Computed values

Ag2SeCl6 (R-3, #148)
functional: HSE06 hybrid DFT
computed Eg^dir: 3.26 eV

Cs4Cu2O3 (Cc, #9)
functional: r2SCAN meta-GGA
proportion of oxygen p states at the valence band edge: 45 %
Cu d character of the valence band edge: 48 %

Rb2LiVO4 (I-4, #82)
functional: r2SCAN meta-GGA
computed Eg^dir: 4.36 eV

ThMnCo4 (Cmmm, #65)
functional: r2SCAN meta-GGA
D_calc: 9.65 g/cm³
cohesion energy: 4.77 eV atom⁻¹
D(EF): 0.69 per eV per atom

GaHfTaO6 (P312, #149)
functional: r²SCAN+rVV10
E_f: -3.00 eV atom⁻¹

Lu2ThS4 (P2/m, #10)
functional: PBEsol, fully quasi-harmonic
average linear CTE at room temperature from full quasi-harmonic PBEsol calculations: 8.5 ×10⁻⁶ K⁻¹

HgCoMn2Se4 (Pmn2_1, #31)
functional: r2SCAN meta-GGA
site magnetic moment (max.): 4.27 Bohr magnetons
magnetic polarization J: 0.41 T
lowest energy among non-FM spin configurations, referenced to FM: -129 meV per magnetic atom

cubic ruthenium ditelluride
functional: optB86b-vdW
net spin moment: 0.00 μ_B/atom

Y2Rh3PtSi4 (Ibam, #72)
functional: r2SCAN meta-GGA
net spin moment: 0.00 μ_B/atom

indium oxyiodide (InOI) (Pmmn, #59)
functional: r²SCAN+rVV10
E_f: -1.30 eV atom⁻¹

Mn2CrI6 (Pnnm)
functional: r²SCAN+U+rVV10
computed Eg^dir: 1.03 eV

sodium manganese dioxide (NaMnO2) (P2_1/c, #14)
functional: r2SCAN meta-GGA
D_calc: 4.33 g/cm³
cohesion energy: 4.53 eV atom⁻¹
experiment: NaMnO2 (β, Pmmn): density 4.2 g/cm³

Cs2SbBr6 (Fm-3m)
functional: r2SCAN meta-GGA
volume: 36.7 Å³ per atom

TiAl2Si (I4/mmm, #139)
functional: the RPA on formation and cohesion (on PBEsol's orbitals)
E_coh (RPA): 4.14 eV atom⁻¹

Rb2HgSe (Fm-3m, #225)
functional: r²SCAN+rVV10
volume: 33.9 Å³ per atom

PbSiO3 (Pm-3m)
functional: r2SCAN meta-GGA
G-modulus: 133 GPa
modulus of elasticity in tension: 334 GPa
experiment: PbSiO3 (amorphous): Young's modulus 44.08 GPa

CsNa2AuS2 (C2/c, #15)
functional: HSE06 hybrid DFT
volume: 27.5 Å³ per atom

BaZnSn (P63/mmc)
functional: DFT (PBE)
net spin moment: 0.00 μ_B/atom

Au2Sc3F15 (Cmmm)
functional: r²SCAN+rVV10
net spin moment: 0.00 μ_B/atom

lutetium hafnate (Lu2Hf2O7) (Ama2, #40)
functional: r2SCAN meta-GGA
volume: 12.5 Å³ per atom

U4B3C5 (Pmm2)
functional: r2SCAN meta-GGA
E_f: -0.43 eV atom⁻¹

Li2AgF6 (P4_2/mnm, #136)
functional: HSE06 hybrid DFT
Eg^HSE06: 2.11 eV

lutetium tantalate (LuTaO4) (P2_1, #4)
functional: HSE06 hybrid DFT
computed band gap: 4.92 eV

aluminum fluoride (AlF3) (R32, #155)
functional: r2SCAN meta-GGA
volume: 9.9 Å³ per atom
experiment: AlF3 (R-3c): volume 10.90 Å³/atom (diffraction)